Computed values

Crystal	Space group	Case	Method	Volume [Å³ per atom]	observed
MoBr3	P63/mcm	-	r2SCAN+U+rVV10	30	MoBr3 (Pmmn): volume = 28.70 Å³/atom (298 K, diffraction)
RaThBr6	C2/m	-	r2SCAN+rVV10	34	-
Rh2NbIn	Fm-3m	-	DFT (r2SCAN)	16	-
orthorhombic lutetium manganite	-	-	DFT-PBE	11	LuMnO3 (P63cm): volume = 11.96 Å³/atom (293 K, diffraction)
CeCo2P2	P4/nmm	-	DFT (r2SCAN)	14	-
Rb2LiRhBr6	P-3m1	-	r2SCAN+rVV10	29	-
Li2Mn2OS2	Cmce	-	DFT (r2SCAN)	15	-
Fe5O8	C2/m	-	DFT (r2SCAN)	11	-
PaNbN2	R-3m	-	DFT (r2SCAN)	13	-
Sc6IrTe2	P-62m	-	DFT (r2SCAN)	22	-
BaBi2Te2Se2	R-3m	-	rev-vdW-DF2	34	-
Ir3Ge7	Im-3m	-	DFT (r2SCAN)	16	-
LaRhTe	F-43m	-	r2SCAN+rVV10	25	-
ThZr2H7	I41md	-	DFT (r2SCAN)	10	-
Ti2TaO6	C2/m	-	r2SCAN+U	11	-
CsMn2F6	Fd-3m	-	DFT (r2SCAN)	16	-
Sc3NbFe2Si4	Cm	-	DFT (r2SCAN)	16	-
Li2Ra2AcN3	P3m1	-	rev-vdW-DF2	22	-
LiCrVF6	P-31c	-	hybrid DFT (HSE06)	11	-
LiYPb2	P4/nmm	-	DFT (r2SCAN)	25	-
LuYAl2O6	Pmc21	-	DFT (r2SCAN)	10	-
KNa2VO4	Cmcm	-	DFT (r2SCAN)	16	-
Ti4FeSi3	I4/mcm	ISPIN = 1	DFT (r2SCAN)	14	-
double perovskite Cs2BiInBr6	Fm-3m	-	vdW-DF-cx	40	-